Computed values

F4 Ra4 Se1 Te1 (space group Cmmm) by PBEsol → transverse elastic wave velocity in the polycrystal 1.594 km/s, Debye temperature from elastic constants 177.0 K
H3 Na2 Rb1 (space group Immm) by PBEsol → bulk modulus K 18 GPa
Ag1 Au1 Pt1 Ti1 (space group I-4m2) by WC (remark: doubtful: it includes the strain energy of another functional's geometry) → formation energy from the elements -0.40 eV atom⁻¹
pyrophyllite dehydroxylate (Al2Si4O11), +2.25% biaxial strain parallel to (001) by r²SCAN+D3(BJ) → unit cell dimension a 5.297 angstrom, cell length b 5.303 angstrom, unit-cell parameter c 9.317 angstrom, ρ 2.512 g/cc, mean nearest-neighbor separation 1.641 angstrom, smallest first-neighbour distance of oxygen 1.624 angstrom [experiment: Al2Si4O11 (P-1): a = 5.191 Å (powder X-ray diffraction, on the paper's own axes)]
Ag6 F8 Sr1 (space group R-3), under uniaxial strain of -3% in the [1-100] direction by PBEsol → lowest Γ-point phonon frequency excluding acoustic modes (imaginary reported as negative) 35.87 cm^-1
CsK4H5 (space group C2/m) by LDA → atomic volume 21.4 A^3/atom
Zn3STe2 (space group Cc) by LDA → calculated band gap Eg 1.12 eV
Au1 In1 Ni2 (space group P4/mmm) by PBEsol → formation energy from the elements -0.13 eV atom⁻¹
Lu2 Mg1 O6 Si1 (space group I4/m) by LDA (remark: doubtful: it includes the strain energy of another functional's geometry) → formation energy from the elements -3.49 eV atom⁻¹
Ge1 O4 Si1 (space group P1) by r2SCAN → lowest Γ-point phonon frequency excluding acoustic modes (imaginary reported as negative) 64.99 cm^-1
1T-titanium disulfide (space group P-3m1), uniaxial strain ∥ [11-20]: +2%, transverse dimensions constant by rVV10 (remark: without LO-TO splitting) → maximum zone-center phonon frequency (no LO-TO splitting) 339 cm^-1
As2 Mo1 Ta1 (space group Imm2), +1% biaxial strain parallel to (100) by r2SCAN → DOS within ~0.2 eV of EF 0.345 states/eV per atom, Fermi velocity averaged over the Fermi surface 4.768 10⁵ m/s, directionally averaged bare plasma frequency 3.599 eV, bulk resistivity × MFP, directional mean 19.42 10⁻¹⁶ Ω m², strain energy 3.275 meV per atom, average in-plane normal stress (+ tensile, − compressive) 3.110 GPa